{"compound": "calcium metavanadate (CaV₂O₆)", "space_group": "#12", "system": "at 1.5 GPa", "method": "DFT (PBE)", "remark": "without LO-TO splitting", "highest zone-center phonon [cm⁻¹]": 975, "measured": "CaV2O6 (C2/m) at ambient pressure: highest zone-centre phonon 958 cm⁻¹ (powder, Raman spectroscopy)"}
{"compound": "HfTi₂NbSi₄", "space_group": "#47", "system": "+1.2% biaxial strain in the (001) plane", "method": "MACE-MPA-0 (machine-learned potential)", "energy relative to the unstrained cell [meV/atom]": 1.441, "mean in-plane stress, positive in tension [GPa]": 1.268}
{"compound": "HZO (HfZrO₄)", "space_group": "#7", "system": "+1% biaxial strain in the (010) plane, other dimensions held", "method": "DFT (PBEsol)", "energy relative to the unstrained cell [meV/atom]": 2.791, "mean in-plane stress, positive in tension [GPa]": 3.920}
{"compound": "NdTaO4", "space_group": "P2/c", "system": "+1% biaxial strain in the (010) plane", "method": "DFT (PBEsol)", "volume [Å³ per atom]": 13.1, "measured": "unstrained NdTaO4 (C2/c): volume 13.12 Å³/atom (diffraction)"}
{"compound": "Ge₂SiN₄", "space_group": "#122", "system": "+3% uniaxial strain along [100]", "method": "MACE-MPA-0+D3(BJ) (machine-learned potential)", "energy relative to the unstrained cell [meV/atom]": 5.673, "uniaxial stress, positive in tension [GPa]": 5.628}
{"compound": "Ga3AlPSb3", "space_group": "P3m1", "method": "r2SCAN meta-GGA", "remark": "doubtful: it includes the strain energy of another functional's geometry", "formation energy [eV per atom]": -0.24}
{"compound": "PdNi₃", "space_group": "#12", "system": "+1.6% uniaxial strain along [001]", "method": "DFT (PBE)", "lattice constant a [Å]": 8.104, "lattice constant b [Å]": 3.628, "lattice constant c [Å]": 7.422, "density [g/cm³]": 9.653, "mean distance to the nearest neighbour [Å]": 2.505, "shortest distance from Pd to its first shell of neighbours [Å]": 2.550}
{"compound": "HfVO₄", "space_group": "#119", "method": "MACE-MPA-0 (machine-learned potential)", "volume [Å³ per atom]": 12.8}
{"compound": "HfTi3Si2Ge2", "space_group": "Pmmm", "method": "DFT (PBE)", "formation energy [eV per atom]": -0.45}
{"compound": "MgZn₂O₃", "space_group": "#156", "system": "-1.2% biaxial strain in the (0001) plane", "method": "PET-MAD-S 1.6 (machine-learned potential)", "energy relative to the unstrained cell [meV/atom]": 2.387, "mean in-plane stress, positive in tension [GPa]": -2.726}
{"compound": "Hf₂TiN₃", "space_group": "#12", "system": "+3.6% uniaxial strain along [001]", "method": "DFT (PBE)", "longest distance from Hf to its first shell of neighbours [Å]": 2.301, "mean transverse strain [%]": -0.908}
{"compound": "RuNi3Sn4", "space_group": "R3", "method": "PET-OMat-S (machine-learned potential)", "remark": "without LO-TO splitting", "highest zone-center phonon [cm⁻¹]": 208}
{"compound": "HfSn₃Te₈", "space_group": "#166", "method": "WC", "volume [Å³ per atom]": 31.5}
{"compound": "NaH₂OCl", "space_group": "#63", "system": "at 4.5 GPa", "method": "HSE06@PBE", "computed smallest direct gap [eV]": 7.186}
{"compound": "beta-tin telluride", "method": "DFT-LDA", "volume [Å³ per atom]": 30.1, "measured": "volume 31.45 Å³/atom (diffraction)"}
{"compound": "Na3As-type Rb3As", "space_group": "P63/mmc", "system": "+2% biaxial strain in the (0001) plane", "method": "MACE-MPA-0 (machine-learned potential)", "lowest optical phonon at the zone centre (negative if imaginary) [cm⁻¹]": 34.01}